Calculated properties

1. ScPtF6 (P-1, no. 2): PET-OMat-S (machine-learned potential) (remark: without LO-TO splitting) top zone-centre optical mode 596 1/cm
2. KLiSnS2 (C2/m, no. 12), at 3 GPa: HSE06 (remark: without LO-TO splitting) top zone-centre optical mode 492 1/cm
3. Ba2Zn2AsSbF2 (P4mm, no. 99), -1.5% uniaxial strain along [100], other dimensions held: GAM (remark: without LO-TO splitting) top zone-centre optical mode 243 1/cm
4. SrRuZnH6 (R3m, no. 160), on the lattice of SrRuCdH6: PBE0 (remark: without LO-TO splitting) top zone-centre optical mode 1905 1/cm
5. YCu4Ag (F-43m, no. 216), on the lattice of YPd4Ag: r2SCAN (remark: without LO-TO splitting) top zone-centre optical mode 175 1/cm
6. HfSc3Co2 (Fmm2, no. 42): HSEsol (remark: without LO-TO splitting) top zone-centre optical mode 258 1/cm
7. ZnTe (P6_422, no. 181), +1.5% uniaxial strain along [0001]: HSE06 (remark: without LO-TO splitting) top zone-centre optical mode 186 1/cm [experiment: unstrained ZnTe (zinc blende, F-43m): highest zone-centre phonon = 177 cm⁻¹ (single crystal, 300 K, off-resonance Raman)]
8. Rb2Na2HgP2 (R-3m, no. 166): PBEsol (remark: without LO-TO splitting) top zone-centre optical mode 339 1/cm